According to r²SCAN+U, tetragonal OsFeO4 [P-42_1m] has a net magnetic moment of 0.00 μB per atom. At the DFT-r2SCAN level, GdTa2BeB5 [P63/mmc] shows a formation energy of -0.73 eV per atom. According to DFT-PBE, defect chalcopyrite Hg2SnSe4 [I-4] has a formation energy of -0.27 eV per atom. According to r²SCAN+rVV10, CsHg2GaS4 [I-42m] has a net magnetic moment of 0.00 μB per atom. According to DFT-r2SCAN, hexagonal Rh6RuB3 [P6_3mc] (NSP calculation) has a formation energy of -0.24 eV per atom. According to r²SCAN+rVV10, rhombohedral Cs2ZnSe2O6 [R-3m] has a computed band gap of 4.71 eV. According to DFT-HSE06, O3-RhNaO2 has a computed least direct gap of 3.37 eV. Experiment gives it a band gap of 1.8 eV (298 K, UV-vis diffuse reflectance). According to DFT-r2SCAN, Ta3N5 [Cmcm] has a computed least direct gap of 1.84 eV. According to DFT-r2SCAN, TlInBr2 [R-3m] has a net magnetic moment of 0.00 μB per atom. At the DFT-r2SCAN level, monoclinic ReCaSiO5 [C2/c] shows a volume of 12.0 Å³ per atom. According to r²SCAN+rVV10, tetragonal Cs2Sb [I4/m] has a net magnetic moment of 0.00 μB per atom. According to optB86b-vdW, triclinic GaHgI4 [P-1] has a density of 5.65 g/cm³ and an energy above competing phases of -12 meV/atom. According to r²SCAN+U, Mg2MnWO6 [Pc] has a largest atomic moment of 4.15 μB, a magnetisation of 0.00 T and a lead of parallel spins over the best other order of -11 meV per magnetic atom. According to r²SCAN+D4, tetragonal SCl3F [I-42m] has a net magnetic moment of 0.00 μB per atom. According to DFT-r2SCAN, tetragonal Fe13Y6Sb [I4/mcm] (remark: the magnetic order is undecided) has a largest atomic moment of 2.88 μB, a magnetisation of 0.00 T, a size of the spin polarisation at Fermi level of 0.0 % and a lead of parallel spins over the best other order of -1 meV per magnetic atom. According to DFT-r2SCAN, cubic LaKO2 [Fd-3m] has a computed band gap of 3.77 eV. At the DFT-r2SCAN level, hexagonal BaSb2O6 [P6_3/mcm] shows a net magnetic moment of 0.00 μB per atom. At the r²SCAN+rVV10 level, tetragonal PdK2I4 [P4/mmm] shows a volume of 40.5 Å³ per atom. According to DFT-r2SCAN, Gd6PdGa3 [Immm] has a density of 8.13 g/cm³, an energy above competing phases of 40 meV/atom, a cohesive energy of 4.25 eV/atom and a states at Fermi level of 0.79 per eV per atom. At the DFT-HSE06 level, orthorhombic Nb2BiCsO7 [Amm2] shows a computed least direct gap of 4.62 eV. At the DFT-r2SCAN level, hexagonal GaRuTh [P-62m] shows a bulk modulus of 129 GPa. At the DFT-PBE level, α-Fe2O3 shows a volume of 10.0 Å³ per atom. Measurements on Fe2O3 (R-3c) find a volume of 10.06 Å³/atom (diffraction). According to DFT-HSE06, orthorhombic SnSr2S4 [Ama2] has a computed band gap of 3.59 eV. At the DFT-r2SCAN level, monoclinic PbLi2O3 [C2/c] shows a mass that the first step gives off as O2 of 3.0 %. At the DFT-r2SCAN level, rhombohedral SnInCo2Fe2Ti2 [R-3m] shows a net magnetic moment of 0.00 μB per atom. At the r²SCAN+U level, triclinic Cs3NiO6 [P-1] shows a density of 4.05 g/cm³ and an energy above competing phases of 11 meV/atom. At the r²SCAN+rVV10 level, monoclinic LiNH3Br [P2_1/m] shows a net magnetic moment of 0.00 μB per atom. According to DFT-r2SCAN, rhombohedral Cu3LuSe3 [R-3] has a formation energy of -0.82 eV per atom. At the PBEsol, from the elastic constants level, hexagonal ZnBe5Zr3 [P-62m] shows a longitudinal sound speed of a polycrystal of 6.93 km/s, a shear sound speed of a polycrystal of 4.23 km/s and a Debye temperature from the elastic constants of 576 K. At the DFT-PBEsol level, cubic NiMnGe [F-43m] shows a density of 7.50 g/cm³ and a states at Fermi level of 0.33 per eV per atom. At the DFT-PBE level, MoBe3 [R-3m] shows a formation energy of -0.24 eV per atom. According to DFT-r2SCAN, cubic Al2TcCr [Fm-3m] has a largest atomic moment of 3.12 μB, a magnetisation of 0.79 T, a size of the spin polarisation at Fermi level of 28 % and a lead of parallel spins over the best other order of 99 meV per magnetic atom.